Calculated properties

With r2SCAN, we obtain for ZrPtSi2 (space group Pmn2_1, No. 31) ((010)-plane biaxial strain: +2.4%) a computed band gap Eg of 0.00 eV.
With optB88-vdW, we obtain for Bi2FeAlO6 (space group P4/mmm, No. 123) (at a pressure of 3 GPa) a computed band gap Eg of 0.00 eV.
Calculations on VMo2TaC4 (space group R3m, No. 160) ((10-10) in-plane biaxial strain of -4.5%, no out-of-plane cell relaxation) with revPBE yield a computed band gap Eg of 0.00 eV.
Calculations on SnSi5Ge6 (space group Pmm2) (+1.5% uniaxial strain along [010], other dimensions held) with GFN1-xTB (tight binding) yield a computed band gap Eg of 0.24 eV.
Calculations on Zn3Bi2 (space group Pn-3m, No. 224) with LDA yield a computed band gap Eg of 0.00 eV.
With HSE06, we obtain for BaTiO3 (space group Amm2) (+0.75% uniaxial strain along [001]) a computed band gap Eg of 3.56 eV. As measured, unstrained BaTiO3 (tetragonal, P4mm) has a band gap of 3.2 eV.
With LDA, we obtain for TiTaCo2Si2 (space group Pmn2_1, No. 31) (+1.5% strain applied along the [001] axis) a computed band gap Eg of 0.00 eV.
With PBEsol, we obtain for LaPtSb (space group P-6m2, No. 187) a computed band gap Eg of 0.00 eV.
Calculations on InGa3Al2N6 (space group Cm, No. 8) ((001)-plane biaxial strain: +1%) with r2SCAN yield a computed band gap Eg of 2.05 eV.
With GW (G0W0 from PBE), we obtain for Mg2SnSiN4 (space group I-4) (at 8 GPa) a computed band gap Eg of 3.79 eV.
With LAK, we obtain for Ru2AuGa (space group P4/mmm, No. 123) a computed band gap Eg of 0.00 eV.
Calculations on YNbSe2Te2 (space group P-6m2, No. 187) (at a pressure of 2 GPa) with rev-vdW-DF2 yield a computed band gap Eg of 0.00 eV.
Calculations on a two-dimensional (2D) nanosheet of In3GaSe4 (biaxial in-plane strain ε = +4%) with HSE06@PBE yield a computed band gap Eg of 1.68 eV.
Calculations on BAl2N3 (space group Immm, No. 71) with PBEsol yield a computed band gap Eg of 2.41 eV.
Calculations on a two-dimensional (2D) nanosheet of PtSSe with PBEsol yield a computed band gap Eg of 1.50 eV.
Calculations on ZnCdPbO3 (space group P4mm, No. 99) (at a pressure of 6 GPa) with r2SCAN+rVV10 yield a computed band gap Eg of 0.15 eV.
Calculations on a sheet of BN (+0.75% biaxial strain in its plane) with HSE06@PBE yield a computed band gap Eg of 5.66 eV.
Calculations on SnSi5C6 (space group R3, No. 146) (-2.25% strain applied along the [1-100] axis) with PBEsol0 yield a computed band gap Eg of 3.67 eV.
Calculations on MgZn2O3 (space group Cm, No. 8) (Cm configuration, 50% heteroatomic pairs) with HSE06@PBE yield a computed band gap Eg of 3.51 eV. Experiment gives MgZn2O3 (alloy, P63mc) a band gap of 3.99 eV (film, optical transmission).
With rev-vdW-DF2, we obtain for SiCl3 (space group C2/m) (+4.5% shear strain between [010] and [100]) a computed band gap Eg of 4.85 eV.
Calculations on SiGe7 (space group Pmm2, No. 25) with r2SCAN yield a computed band gap Eg of 0.50 eV.
Calculations on CaMg4La (space group F-43m) with PBE yield a computed band gap Eg of 0.00 eV.
Calculations on LiMg2Ag (space group Fm-3m, No. 225) with r2SCAN+D3(BJ) yield a computed band gap Eg of 0.00 eV.
Calculations on hcp Ni (space group P63/mmc) (at 4.5 GPa) with LDA (VWN) yield a computed band gap Eg of 0.00 eV. Measurements on Ni (phase not stated) at ambient pressure find a band gap of 0 eV (a metal, no gap).
With HSE06+D3(BJ), we obtain for Li2PdO2 (space group Immm, No. 71) a computed band gap Eg of 3.10 eV.
Calculations on GaAl2P3 (space group P3m1, No. 156) with PBE yield a computed band gap Eg of 1.61 eV.
Calculations on Y3Al2 (space group P42/mnm) with PBEsol yield a computed band gap Eg of 0.00 eV.
With GW (G0W0 from PBEsol), we obtain for ScGaAl2N4 (space group Pm) (+2.25% uniaxial strain along [010]) a computed band gap Eg of 4.11 eV.
With rSCAN, we obtain for Ni3Sn2Bi2 (space group Cm, No. 8) ((010)-plane biaxial strain: -3%) a computed band gap Eg of 0.00 eV.
Calculations on 2H-AuAlO2 (space group P6_3/mmc, No. 194) with GW (G0W0 from PBE) yield a computed band gap Eg of 1.74 eV.
Calculations on HfZrO4 (space group I-4m2, No. 119) with HSE06@PBE yield a computed band gap Eg of 6.07 eV.
With r2SCAN, we obtain for a sheet of MoSeTe (remark: doubtful: the gap is so narrow that the bands may be crossed or inverted) a computed band gap Eg of 0.07 eV.